Computed values

Na2LiSb in F-43m, no. 216 was studied in MACE-MPA-0 (machine-learned potential), where its longitudinal sound velocity v_l (polycrystalline) equals 3.961 km s⁻¹, its transverse wave speed c_T in a polycrystalline solid equals 2.187 km s⁻¹ and its θ_D from the mean sound velocity equals 254.7 K.
Zn4STe3 in R3m was studied in PBEsol, where its lowest zone-center optical phonon frequency (negative if imaginary) equals 34.58 cm-1, its isotropic average of the lattice thermal conductivity tensor at room temperature equals 7.060 W m⁻¹ K⁻¹, its lattice thermal conductivity perpendicular to the c axis at room temperature equals 7.069 W m⁻¹ K⁻¹, its κ_ph ∥ c at room temperature equals 7.042 W m⁻¹ K⁻¹ and its κ_l,avg (300 K, no isotope scattering) equals 7.251 W m⁻¹ K⁻¹.
Ga4Te3Se in Pm (+4.5% shear strain between [100] and [010]) was studied in rVV10, where its lowest zone-center optical phonon frequency (negative if imaginary) equals 44.64 cm-1.
Within HSE06, Ag2LiAsTe4 in I-4 is found to have a reciprocal of the direction-averaged inverse hole effective mass of 0.246 m₀.
Within PBEsol, KNO2 in Cm, no. 8 is found to have a lowest zone-center optical phonon frequency (negative if imaginary) of 94.52 cm-1.
Within optB86b-vdW, Zr2TiMo3N6 in P312, no. 149 is found to have a DOS near E_F (about ±0.4 eV) of 0.344 states/eV per atom.
CaRhO6I in P312, no. 149 was studied in HSE06, where its calculated bandgap energy equals 3.27 eV.
Ta2Ni4Al3Ga3 in I4/mmm (on the lattice of V2Ni4Al3Ga3) was studied in LDA, where its DOS near E_F (about ±0.4 eV) equals 0.407 states/eV per atom.
Within MACE-MPA-0 (machine-learned potential), η-AuSn4 in Ccce (-1.5% uniaxial strain along [100]) is found to have an elastic strain energy of 0.681 meV/atom and a uniaxial stress σ (positive in tension) of -0.554 GPa.
Cd4PbS3Te2 in R3m (on the lattice of Cd4HgS3Te2) was studied in PBEsol (remark: without LO-TO splitting), where its ω_max(Γ) equals 307 cm-1.
CsNO2 in Imm2, no. 44 was studied in LDA, where its ΔE_f equals -1.19 eV per atom. When CsNO2 (Pm-3m) is measured, the formation enthalpy is -85 kcal/mol (298 K).
Within r2SCANh, epsilon-InSe in P-6m2 (-1.2% biaxial strain in the (0001) plane) is found to have a calculated bandgap energy of 1.54 eV. As measured, unstrained InSe (P-6m2) has a band gap of 1.31 eV (4 K, near-band-edge photoluminescence peak).
Rb2AgInF6 in Fm-3m, no. 225 was studied in LDA (remark: without LO-TO splitting), where its ω_max(Γ) equals 521 cm-1.
Zr2RuAl3 in R-3m, no. 166 was studied in HISS (remark: without LO-TO splitting), where its ω_max(Γ) equals 465 cm-1.
Within PBEsol, Er2O2S in P-3m1, no. 164 is found to have a ΔE_f of -3.06 eV per atom.
Ba2HfTaO6 in P4/mmm, no. 123 was studied in PBEsol, where its atomic volume equals 13.9 A^3/atom.
Within r²SCAN, Sb3GaS4Te2 in Cm, no. 8 is found to have an atomic volume of 34.2 A^3/atom.
Within PBEsol, NiAuCu2Sn8 in I4/mmm is found to have a ΔE_f of -0.09 eV per atom.
SrThCl6 in R-3 (+1.5% shear strain between [11-20] and [0001]) was studied in r2SCAN+D4 (remark: without LO-TO splitting), where its ω_max(Γ) equals 304 cm-1.
Within r²SCAN, delta′-Ti2N in I4_1/amd, no. 141 (biaxial ε_∥ = -2%, (100) plane) (remark: without LO-TO splitting) is found to have an ω_max(Γ) of 677 cm-1.
TiZrSn2Sb2 in P4mm, no. 99 was studied in r²SCAN, where its DOS near E_F (about ±0.2 eV) equals 0.456 states/eV per atom.
Within PET-OMAD-S (machine-learned potential), Cd2Al in Cmmm, no. 65 (remark: without LO-TO splitting) is found to have an ω_max(Γ) of 184 cm-1.
Within rVV10, VSnS3Se in P3m1 (on the lattice of VPtS3Se) is found to have a net magnetic moment μ of 0.17 Bohr magnetons per atom.
Within WC, In4NPAs2 in P3m1, no. 156 is found to have a DOS near E_F (about ±0.2 eV) of 0.102 states/eV per atom.